crystal, space group, system, functional, remark, result, observed
NiSi2, Fm-3m, +1% uniaxial strain along [111], PBEsol, -, "average DOS within approximately ±0.2 eV of the Fermi level 0.299 states/eV per atom; mean Fermi speed 6.554 10⁵ m/s; strain energy E_s 0.797 meV per atom; σ (uniaxial, tension positive) 2.072 GPa", -
cubic YF3, "Pm-3m, no. 221", -, HSE06, -, calculated energy gap 9.2 eV, -
δ-MoN, "P6_3mc, no. 186", (0001) plane strained biaxially by +2%, MACE-MPA-0 (machine-learned potential), -, V/N 10 Å3/atom, unstrained MoN (P63mc): volume 10.01 Å³/atom (diffraction)
tetragonal ScBa2BiO6, "P4/mmm, no. 123", (001) plane strained biaxially by +4.5%, PBEsol, -, calculated energy gap 0.0 eV, -
trigonal PbAs2O6, "P-31m, no. 162", -, PET-OMat-S (machine-learned potential), -, V/N 13 Å3/atom, -
trigonal Ni2Ga3, "P-3m1, no. 164", -, PBEsol, -, V/N 14 Å3/atom, volume 13.89 Å³/atom (diffraction)
orthorhombic NbMo, "Cmmm, no. 65", +2.25% [010]/[100] shear strain, PET-OMAD-S (machine-learned potential), -, strain energy E_s 1.067 meV per atom; σ_shear 0.921 GPa, -
trigonal ZrWSe2S2, "P3m1, no. 156", -, GFN1-xTB (tight binding), doubtful: it relaxed to a cell whose proportions differ from the given one's by over 8%, incompressibility 54 GPa, -
hexagonal Ge2Sb2Te5, P-3m1, -, rev-vdW-DF2, -, length of lattice vector a 4.278 Å; c-axis length 17.11 Å; ρ_calc 6.285 g/cc; average nearest-neighbor distance 3.000 Å; shortest Te–X distance (X in the first shell) 2.985 Å; largest Te–ligand distance in the first coordination shell 3.197 Å, "a = 4.22, c = 17.17 Å (HCP), density 6.35 g/cm³ (trigonal, single crystal, X-ray density)"
PbSi6C4Ge3, R3m, -, LDA, -, ΔH_f 0.2 eV per atom, -
monoclinic Ga2Al3, "C2/m, no. 12", (001) plane strained biaxially by -1.2%, PBE, -, average DOS within approximately ±0.2 eV of the Fermi level 0.405 states/eV per atom; average of the two in-plane principal stresses (tension taken as positive) -0.924 GPa, -
tetragonal BaMg4Si3, "P4/mmm, no. 123", -, LAK, -, average DOS within approximately ±0.2 eV of the Fermi level 0.079 states/eV per atom, -